V8Pt, (101) film, about 11 Å thick ({310} on the underlying cubic axes), with Cr for the outermost V | DFT-r2SCAN (remark: doubtful) | density of states within about 0.2 eV of the Fermi level 0.882 states/eV per atom | spin polarisation near the Fermi level -1.52 % | largest spin moment on one atom 3.449 μB
La3AgO6 (space group P2/m, no. 10) | DFT-r2SCAN | onset of strong absorption (10 per μm) 2.262 eV | reflectance at 589 nm 22.71 % | refractive index at 589 nm 2.784 | extinction coefficient at 589 nm 0.299 | refractive index at 193 nm 2.451 | extinction coefficient at 193 nm 1.020
Ca2Au3Sn2 (space group C2/m, no. 12), neutral Sn monovacancy (V_Sn) (11-fold site), supercell size: 42 atoms | HSE12 | density of states within about 0.4 eV of the Fermi level 0.278 states/eV per atom
LiUN2 (space group I41/amd, no. 141), (001) surface, film 8.3 angstroms in thickness | DFT-r2SCAN | electron affinity 1.89 eV
lead aluminate (space group Ama2, no. 40) | DFT-HSE06 | volume 14.3 Å³/atom; vs measured: volume = 14.14 Å³/atom (diffraction)
tellurium dioxide (space group Fdd2, no. 43), (010) surface, film 7.9 angstroms in thickness | HSEsol+SOC | calculated smallest direct gap 4.798 eV; vs measured: bulk TeO2 (alpha-TeO2 (paratellurite), P41212): smallest direct gap = 3.79 eV (powder, diffuse reflectance spectroscopy)
HgGeF6 (space group R-3), S substituting for F, 1 in 24 | r2SCANh | calculated widest gap near the Fermi level 2.637 eV | calculated gap between filled and empty levels 2.637 eV | net spin moment of the cell 1 μB | largest spin moment on one atom 0.680 μB
YCu3P2 (space group C2/m, no. 12), (001) surface, film 12.7 angstroms in thickness | DFT-r2SCAN | work function 2.50 eV
CdZn3Se4 (space group Pmm2, no. 25), Li substitutional on Zn (Li_Zn) (site 2 of 2), 1 out of 12 | DFT-r2SCAN (remark: doubtful) | substitution energy 0.21 eV
Sr3CaZn2 (space group P4/mmm, no. 123) | DFT-r2SCAN | lattice constant a 3.928 Å | lattice constant c 13.89 Å | density 3.360 g/cm³ | mean distance to the nearest neighbour 3.444 Å | shortest distance between two atoms 3.332 Å
Tl2PdHgCl6 (space group C2/m, no. 12), (100) surface, film 10.3 angstroms in thickness | HSE12s | calculated band gap 3.28 eV
LiFeSnPbO6 (space group R3, no. 146) | LDA+U (remark: doubtful: the result may owe much to the strain of another method's geometry) | net moment 0.42 μB/atom
Ca2CdO3 (space group Immm, no. 71), (001) surface, film 10.0 angstroms in thickness | DFT-HSE06 | surface energy 1.52 J/m2
A15 Mo3Al (space group Pm-3n, no. 223) | optB88-vdW | density of states within about 0.4 eV of the Fermi level 0.455 states/eV per atom
KCuTe (space group P63/mmc, no. 194), (11-20) surface, film 11.0 angstroms in thickness | mBEEF | ionization energy 4.15 eV
Zr3Pt2Ni (space group P21/m, no. 11) | DFT-PBEsol | mean distance from Zr to its 11 nearest neighbours 3.005 Å
Ga2AlP3 (space group Cc, no. 9), (010) surface, film 11.6 angstroms in thickness | DFT-HSE06 | calculated band gap 1.87 eV
CoNi4Al5 (space group C2/m), (100) surface, 11.7 Å film | r2SCAN+rVV10 | work function 4.43 eV
Sn3Sb4 (space group C2/m), Ga substituting for Sn (site 1 of 3), 1 in 18 | DFT-r2SCAN | density of states within about 0.4 eV of the Fermi level 0.330 states/eV per atom
CdHg3ZnTe5 (space group Imm2, no. 44), (100) surface, film 6.8 angstroms in thickness | PET-OMAD-S+D3(BJ) (machine-learned potential) | surface energy 0.45 J/m2
Ca2Fe2Ge2N (space group C2/m, no. 12) | DFT-PBEsol | elastic Debye temperature 436.4 K
Ga3AlN2As2 (space group Pm, no. 6), neutral N monovacancy (V_N) (next to 2 Al and 2 Ga), supercell size: 32 atoms | DFT-r2SCAN | mean outward shift of the defect site's first shell of neighbours -0.209 Å | largest shift of a host atom 1.743 Å
Fe2Co2PtNi (space group P-3m1, no. 164) | DFT-PBEsol | bulk modulus 230 GPa
V3SiC (space group Cmcm, no. 63), (110) surface, film 5.8 angstroms in thickness | HISS | density of states within about 0.2 eV of the Fermi level 0.446 states/eV per atom
NaLaOsH6 (space group F-43m), Mg substituting for Na, 1 in 8 | DFT-r2SCAN | substitution energy 1.50 eV
neptunium diantimonide (space group Cmce, no. 64), (110) surface, film 4.3 angstroms in thickness | DFT-PBEsol | net moment 1.33 μB/atom
dimagnesium carbide (space group Fm-3m, no. 225), (111) surface, film 9.4 angstroms in thickness | DFT (LDA) | ionization energy 2.81 eV
CaBiO3 (space group P21/c, no. 14), (010) surface, film 12.0 angstroms in thickness | DFT-HSE06 | ionization energy 6.06 eV
La2InGaO6 (space group P21/c) | DFT-PBEsol | calculated band gap 3.26 eV
Zr3FeSi3 (space group C2/m), Co substituting for Fe, 1 in 6 | DFT-PBEsol | density of states within about 0.4 eV of the Fermi level 0.540 states/eV per atom
ditungsten trinitride (space group P63/mmc, no. 194), B substitutional on N (B_N) (3-fold site), 1 out of 24 | DFT (LDA) (remark: doubtful: it includes the strain energy of another functional's geometry) | substitution energy -3.83 eV
Pb5CdSe3Te3 (space group P1, no. 1), neutral Cd-on-Te antisite (Cd_Te) (next to 6 Pb), 24-atom cell, chemical potentials of the pure elements | DFT-r2SCAN | defect formation energy 2.45 eV